Simulation summary

Crystal, Space group, System, experiment, Theory, Remark, Energy of formation [eV per atom]
V4Ir7Si2, Pbam, -, -, PBE, -, -0.53
SnSb2S2Te2, "R3m, #160", -, -, rev-vdW-DF2, -, -0.28
RbNaMnO2, Cccm, -, -, PBE+U, -, -1.67
ZrMoTe8, "P422, #89", -, -, PBE, -, -0.35
Ag2TaNbO6, "C2, #5", -, -, SevenNet-l3i5 (machine-learned potential), -, -1.87
NbZr3O8, Pmmm, -, -, MACE-MPA-0 (machine-learned potential), -, -3.20
FePt2Pd, P4/mmm, -, -, PET-OMat-S (machine-learned potential), not the ground state, -0.19
Sr2Ni2GeO7, "P2_1, #4", -, -, PBE+U, -, -2.06
dyscrasite (Ag3Sb), "Pmm2, #25", -, "formation enthalpy = -0.5199 kJ/mol (powder, EMF)", PET-OMat-S (machine-learned potential), -, 0.06
InGaAsSb, "R3m, #160", -, -, r2SCAN, -, -0.32
ordered In0.5Ga0.5N, "P3m1, #156", -, -, PW91, -, -0.11
ordered ZrSi0.5Ge0.5, "Pmmm, #47", -, -, TPSS, doubtful: it includes the strain energy of another functional's geometry, -0.64
Ca2ZnP2, I4/mmm, -, -, r2SCAN, doubtful: it includes the strain energy of another functional's geometry, -1.01
SrO (strontia), "P6_3/mmc, #194", started as wurtzite, "SrO (Fm-3m): formation enthalpy = -592 kJ/mol, or -3.068 eV/atom (298 K, Kubaschewski thermochemical tables)", PBEsol, -, -2.76
In4NPAs2, "P1, #1", P1 order with 50% unlike pairs, -, AM05, -, -0.08
Ta3VO8, "Cmmm, #65", -, -, PBE, -, -2.64